Formula  Symmetry  Case  Method  Remark  Result  experiment
2H-CuInO2  P63/mmc  +3.6% shear strain between [11-20] and [0001]  DFT (r2SCAN)  -  E(ε) − E(0) 1.038 meV atom⁻¹; stress in shear 0.682 GPa  -
cubic strontium titanium trioxide  Pm-3m, cubic  -  DFT (LDA)  doubtful: it includes the strain energy of another functional's geometry  ΔH_f -3.57 eV atom⁻¹  formation enthalpy = -1653 kJ/mol (perovskite, galvanic cell measurements)
Mg2ZnO3  P-3m1, trigonal  -  DFT (LDA)  -  directionally averaged hole effective mass (harmonic mean) 1.068 m0  -
ordered Sc0.5In0.25Al0.25N  Pmmm, orthorhombic  +1.5% (001) biaxial strain  DFT (PBE)  -  longest N–X distance (X = first-shell neighbor) 2.369 Å; ε_zz (z normal to the (001) plane) -0.665 %  -
Ca4SbBiO  I4mm, tetragonal  -  MACE-MPA-0 (machine-learned potential)  -  ΔH_f -1.61 eV atom⁻¹  -
strontium hafnium oxide (SrHfO3)  Imma, orthorhombic  +1.5% (001) biaxial strain  DFT (PBE)  -  cell parameter a 5.934 Å; cell parameter along the b axis 8.332 Å; cell length c 5.796 Å; crystal density 7.280 g/cm³; mean NN distance 2.194 Å; shortest bond length from O to its first coordination sphere 2.102 Å  unstrained SrHfO3 (orthorhombic perovskite, Pnma): density = 7.6 g/cm³
Ta2NbCN2  Pm  on the lattice of Ta2VCN2  rSCAN  -  density of states within about 0.2 eV of the Fermi energy 0.205 states/eV per atom  -
ordered GeS0.25Se0.25Te0.5  -  nanosheet, biaxially strained in plane by +1%  rev-vdW-DF2  -  directionally averaged hole effective mass (harmonic mean) 0.205 m0; E(ε) − E(0) 1.352 meV atom⁻¹; mean normal membrane stress (tension positive) 1.119 N/m  -